Computed values

According to PBE+D3(BJ), ordered InSe0.75S0.25 (P3m1) (remark: doubtful) has a crystallographic density Dx of 5.238 g cm⁻³.
According to DFT (r2SCAN), lutetium pyrosilicate (P21/m) has a crystallographic density Dx of 6.364 g cm⁻³, a mean distance to the closest neighbouring atom of 1.715 Å, a unit-cell parameter a of 5.005 Å, a b lattice parameter of 7.900 Å, a c of 7.255 Å and an angle between the a and c axes of the conventional cell of 109.5 deg. Measurements on Lu2Si2O7 (thortveitite type, monoclinic, C2/m) find a density of 6.23 g/cm³.
According to DFT-PBEsol, Sn2Al2Ni7 (P-6m2) has a crystallographic density Dx of 8.098 g cm⁻³, a mean distance to the closest neighbouring atom of 2.394 Å, a unit-cell parameter a of 4.111 Å, a c of 9.837 Å and an average Sn-site bond length (10 nearest neighbors) of 2.602 Å.
At the DFT-PBE level, Ta2Nb2WC5 (Imm2) shows a crystallographic density Dx of 11.86 g cm⁻³, a mean distance to the closest neighbouring atom of 2.218 Å, a unit-cell parameter a of 3.153 Å, a b lattice parameter of 4.454 Å, a c of 15.79 Å and an average W-site bond length (6 nearest neighbors) of 2.217 Å.
At the DFT (r2SCAN) level, Sn2GeC7 (Imm2) shows a crystallographic density Dx of 5.582 g cm⁻³, a mean distance to the closest neighbouring atom of 1.763 Å, a unit-cell parameter a of 2.669 Å, a b lattice parameter of 3.020 Å, a c of 29.09 Å and an average C-site bond length (4 nearest neighbors) of 1.782 Å.
According to DFT (r2SCAN), Ga3Mg (Pm-3m) has a crystallographic density Dx of 5.464 g cm⁻³, a mean distance to the closest neighbouring atom of 2.927 Å, a unit-cell parameter a of 4.140 Å and an average Mg-site bond length (12 nearest neighbors) of 2.927 Å.
According to DFT-PBEsol, Hf4C3N (Pm-3m) has a crystallographic density Dx of 13.23 g cm⁻³, a mean distance to the closest neighbouring atom of 2.289 Å, a unit-cell parameter a of 4.577 Å and an average Hf-site bond length (6 nearest neighbors) of 2.289 Å.
At the DFT-PBEsol level, MoLi4H4 (I4/m) shows a crystallographic density Dx of 2.511 g cm⁻³, a mean distance to the closest neighbouring atom of 1.829 Å, a unit-cell parameter a of 7.490 Å, a c of 3.012 Å and an average Mo-site bond length (4 nearest neighbors) of 1.860 Å.
According to DFT-PBEsol, MoHfO4 (Pc) has a crystallographic density Dx of 8.711 g cm⁻³, a mean distance to the closest neighbouring atom of 2.032 Å, a unit-cell parameter a of 4.992 Å, a b lattice parameter of 5.042 Å, a c of 5.236 Å and an angle between the a and c axes of the conventional cell of 101.8 deg.
At the DFT-PBE level, ZrSe2 (Fm-3m) shows a crystallographic density Dx of 5.758 g cm⁻³, a mean distance to the closest neighbouring atom of 2.858 Å, a unit-cell parameter a of 6.599 Å and an average Se-site bond length (4 nearest neighbors) of 2.858 Å. In experiments on ZrSe2 (hexagonal, P-3m1), the density is 5.48 g/cm³.
According to DFT-PBE, Pt2Li (Fd-3m) has a crystallographic density Dx of 12.85 g cm⁻³, a mean distance to the closest neighbouring atom of 2.779 Å, a unit-cell parameter a of 7.432 Å and an average Li-site bond length (16 nearest neighbors) of 3.115 Å. Measurements on Pt2Li (Fd-3m) find a = 7.6 Å (diffraction).
At the PBE+D3(BJ) level, epsilon-GaTe (P-6m2) shows a crystallographic density Dx of 5.494 g cm⁻³, a mean distance to the closest neighbouring atom of 2.560 Å, a unit-cell parameter a of 4.082 Å, a c of 16.53 Å and an average Te-site bond length (3 nearest neighbors) of 2.681 Å. Experimentally, GaTe (monoclinic, C2/m) has a density of 5.44 g/cm³.